With DFT-LDA, we obtain for a 2D form of Si3H (under an in-plane biaxial strain of +2%) a lowest optical phonon at the zone centre (negative if imaginary) of 68.32 cm⁻¹.
With r²SCAN+rVV10, we obtain for Bi2S3 (R-3m) (remark: without LO-TO splitting) a highest zone-center phonon of 269 cm⁻¹.
Calculations on ZnSiN2 (P3m1) with GLLB-SC yield a hole mass (harmonic mean over directions) of 0.505 m_e.
Calculations on Ga3AlB2N6 (Cm) with r2SCAN meta-GGA yield an electron effective mass of 0.37 electron masses.
With GFN1-xTB (tight binding), we obtain for InGa2P2As (I-4m2) a lowest optical phonon at the zone centre (negative if imaginary) of 61.41 cm⁻¹.
With PW91, we obtain for Fe4Co3Ni (P4/mmm) a magnetic moment of 2.12 μB per atom.
With GGA-PBEsol, we obtain for alpha-Si3N4 (-1.5% (11-20) biaxial strain) an energy relative to the unstrained cell of 6.994 meV/atom and a mean in-plane stress, positive in tension of -7.004 GPa.
Calculations on SrAlGe (P-6m2) with PET-OMat-S (machine-learned potential) yield a volume of 25.8 Å³ per atom.
Calculations on NaTa3O8 (Pmmn) (+2.4% strain applied along the [010] axis) with SevenNet-0+D3(BJ) (machine-learned potential) yield a volume of 14.4 Å³ per atom. As measured, unstrained NaTa3O8 (Ibam) has a volume of 11.05 Å³/atom (diffraction).
With PBE+D3(BJ), we obtain for LuLaTe6 (Amm2) (-1.2% strain applied along the [100] axis) a density of states within about 0.2 eV of the Fermi level of 0.243 states/eV per atom, an energy relative to the unstrained cell of 0.477 meV/atom and a uniaxial stress, positive in tension of -0.569 GPa.
Calculations on W3MoS6Se2 (P3m1) with GFN1-xTB (tight binding) yield an electron effective mass of 0.87 electron masses.
Calculations on Sn6S5Se (Amm2) with rev-vdW-DF2 yield a volume of 24.6 Å³ per atom.